compound  symmetry  system  functional  remark  result  experiment
rhombohedral Li6TeO6  R-3  +1.2% biaxial strain in the (0001) plane  GGA-PBE  -  lattice constant a 5.862 Å; lattice constant c 13.52 Å; density 3.284 g/cm³; mean distance to the nearest neighbour 1.947 Å; shortest distance from Li to its first shell of neighbours 1.946 Å; longest distance from Li to its first shell of neighbours 2.143 Å  unstrained Li6TeO6 (R-3): a = 7.922, c = 6.956 Å (diffraction)
RbNdTe2  R-3m  -  SevenNet-l3i5 (machine-learned potential)  -  volume 40.4 Å³ per atom  volume = 38.70 Å³/atom (diffraction)
rhombohedral BePbSTe  R3m  +2.4% uniaxial strain along [11-20]  r2SCAN+rVV10  -  mean Fermi velocity 11.20 10⁵ m/s  -
tetragonal Pb2ZrTiO6  P4/mmm  at 12 GPa  mBJ  -  theoretical band gap 2.39 eV  -
hexagonal K3As  -  -  PET-OMAD-S (machine-learned potential)  -  shear modulus (Hill average) 6.55 GPa; Young's modulus (Hill average) 16.89 GPa; elastic constant C11 23.63 GPa; elastic constant C12 11.95 GPa; elastic constant C13 4.71 GPa; elastic constant C33 30.29 GPa  -
B2 AlRu  -  -  DFT-LDA  -  density of states within about 0.2 eV of the Fermi level 0.768 states/eV per atom; mean Fermi velocity 5.712 10⁵ m/s  -
LaCuOSe  P4/nmm  -1% biaxial strain in the (110) plane  GGA-PBEsol  without LO-TO splitting  highest zone-center phonon frequency 450 cm⁻¹  -
monoclinic NbP2  C2/m  -  GGA-PBEsol  -  volume 15.6 Å³ per atom  -